Pb5CdS4Se2 (space group C2/m); PBEsol (remark: doubtful); mean electron mass 0.22 electron masses
zirconium nitride (ZrN) (space group P6₃/mmc); rSCAN; density of states within about 0.2 eV of the Fermi level 0.260 states/eV per atom
InSbSTe2, sheet; HSE06 (remark: doubtful); electron affinity 4.9 eV
monoclinic HfO2 (space group P21/c), +3% biaxial strain in the (100) plane; PBEsol; hole mass (harmonic mean over directions) 0.965 m_e
CuGdCeO₄ (space group Cmcm); PBEsol; density 7.966 g/cm³; mean distance to the nearest neighbour 2.148 Å; lattice constant a 5.506 Å; lattice constant b 11.67 Å; lattice constant c 5.513 Å; mean distance from the Ce site to its 8 nearest neighbours 2.437 Å
PdV₄As (space group P4/mcc); PBE; computed gap between filled and empty bands at the mesh's k-points, which can be wider than the band gap (0 if under 0.1 eV) 0.00 eV
SiGe (space group R3̄m), (101̄0) in-plane biaxial strain of +1%; LDA; volume 21 Å³ per atom
TaCaO₃ (space group Pm3̄m); PBEsol; volume 13 Å³ per atom
Sn₂CuAg₅ (space group Pm); SevenNet-0 (machine-learned potential); bulk modulus 78 GPa
VMoSr₂O₆ (space group Fmm2); PBE+U; net moment 0.0 μB per atom
AlGaBSb₃ (space group Cm); rev-vdW-DF2; volume 25 Å³ per atom
LiZnP (space group F-43m), +2% biaxial strain in the (001) plane; PBEsol (remark: without LO-TO splitting); top optical phonon 373 cm⁻¹ [experiment: unstrained LiZnP (F-43m): highest zone-centre phonon 363 cm⁻¹ (Raman scattering)]